We ran HSE03 on Ge2NbO8Sc (No. 82) (ε_[001] = +2%, uniaxial) and found that its calculated smallest direct gap is 4.282 eV.
When stishovite (O2Si) is calculated with rigid-ion Morse (force field), the volume is 8.4 Å³ per atom. When it is measured, the volume is 7.75 Å³/atom (diffraction).